Crystal & Space group & Case & Functional & Result & measured \\
\hline
GeS & R3m & (11$\bar{2}$0) surface, 5.6 Å film & PBEsol+SOC & E$_{vac}$ − E$_{CBM}$ 4.1 eV & GeS (Pnma): electron affinity = 4.11 eV (photoemission ionisation energy minus band gap) \\
Cd$_{2}$SeTe & P$\bar{4}$m2 & neutral tellurium self-interstitial, 32-atom cell, from the pure elements & PBEsol & energy of formation 1.5 eV & - \\